PtNi₂Si₆ (P-3m1, No. 164) was studied in SevenNet-0 (machine-learned potential), where its elastic constant C44 equals 15.57 GPa.
C₅Si (P3m1, No. 156) (+1.5% biaxial strain in the (0001) plane, other dimensions held) was studied in non-SCC DFTB+LJ (tight binding), where its calculated smallest direct gap equals 4.589 eV.
NbZr₂GeO₈ (Pmm2, No. 25) was studied in SevenNet-0 (machine-learned potential) (remark: without LO-TO splitting), where its highest zone-center phonon frequency equals 637 cm⁻¹.
cubic KSnI₃ was studied in LDA (remark: doubtful: the k-mesh, or the interpolation on it, may be too coarse; without LO-TO splitting), where its highest zone-center phonon frequency equals 64 cm⁻¹.
Within rVV10, SnGeSe2 (Pmc21) is found to have a volume of 27 Å³ per atom.
Within PBEsol, MnFePt₆ (P4/mmm, No. 123) (+0.5% uniaxial strain along [110]) is found to have a volume of 14 Å³ per atom.
Co2Li11 (I-43m) was studied in PBEsol (remark: not the ground state), where its density of states within about 0.4 eV of the Fermi level equals 0.766 states/eV per atom, its spin polarisation near the Fermi level equals -51.97 % and its largest spin moment on one atom equals 1.061 μB.
Within PBE, IrCo2 (Immm) (+3% biaxial strain in the (010) plane) is found to have a longest distance from Co to its first shell of neighbours of 2.705 Å and a strain normal to the (010) plane of -2.956 %.
cubic PbZrO₃ (started as Pm-3m) was studied in r²SCAN, where its calculated band gap equals 2.8 eV.
HfMoS₄ (P-6m2, No. 187) (-0.5% biaxial strain in the (0001) plane) was studied in PBE+D3(BJ) (remark: doubtful), where its density of states within about 0.2 eV of the Fermi level equals 0.134 states/eV per atom.
Within PET-MAD-S 1.6 (machine-learned potential), Ge₂SiC (P3m1, No. 156) (+1.5% biaxial strain in the (0001) plane) is found to have an energy relative to the unstrained cell of 4.793 meV/atom and a mean in-plane stress, positive in tension of 3.037 GPa.
Within r²SCAN, Zr2Nb3C2N3 (I4mm) is found to have a density of states within about 0.2 eV of the Fermi level of 0.356 states/eV per atom.
ordered In₁.₅Ga₁.₅N₂Sb (Cm, No. 8) (-3% biaxial strain in the (100) plane) was studied in PBEsol, where its volume equals 17 Å³ per atom.
In the lab, YNbO4 (monoclinic fergusonite, C2/c) at ambient pressure shows a band gap of 4.56 eV (powder, 300 K, diffuse reflectance). Within GW (G0W0 from PBE), YNbO₄ (P-4m2, No. 115) (at 12 GPa) is found to have a calculated smallest direct gap of 3.201 eV.
Cu₃Zn₂Al₅ (Cm, No. 8) was studied in PBEsol, where its lattice constant a equals 12.10 Å, its lattice constant b equals 4.174 Å, its lattice constant c equals 7.030 Å, its density equals 5.224 g/cm³, its mean distance to the nearest neighbour equals 2.477 Å and its β of the conventional cell equals 125.2 °.
ordered AgGa₀.₅Al₀.₅O₂ (C2/m, No. 12) (at 15 GPa) was studied in PBEsol, where its lattice constant a equals 11.47 Å, its lattice constant b equals 2.829 Å, its lattice constant c equals 4.933 Å, its density equals 7.827 g/cm³, its mean distance to the nearest neighbour equals 2.027 Å and its shortest distance from O to its first shell of neighbours equals 1.889 Å.